Calculated properties

compound  space group  system  theory  remark  result  experiment
TiS2  -  sheet, on the lattice of ZrS2  DFT (PBEsol)  -  ionization energy 6.31 eV  -
HgBrI  P-4m2  -  GW (G0W0@PBE)  -  calculated Eg 1.66 eV  HgBrI (alloy, Cmc21): band gap 2.7 eV (approximate absorption edge from UV-vis diffuse reflectance)
SrTaSbO6  F-43m  constrained to the CaTaSbO6 lattice  DFT (PBEsol)  -  conduction-band effective mass 0.37 m0  -
In3Al2GaP3As3  Cm  -  HSE06+D3(BJ)  -  calculated Eg 1.85 eV  -
Mn3NiN  P-4m2  under biaxial strain of +1.2% in the (001) plane  DFT (PBEsol)  -  perpendicular strain ε⊥ along the (001) normal -0.591 %  -
B1 RbBr  -  pressure: 4 GPa  DFT-LDA  -  orientationally averaged effective hole mass (harmonic average) 1.002 m0  -
FeCo2Pd  P4/mmm  -  DFT (PBEsol)  -  magnetic moment per atom 1.62 μB per atom  -
K2CrO4  Cmcm  constrained to the Ag2CrO4 lattice  MACE-MPA-0 (machine-learned potential)  without LO-TO splitting  ω_max(Γ) 1052 cm⁻¹  -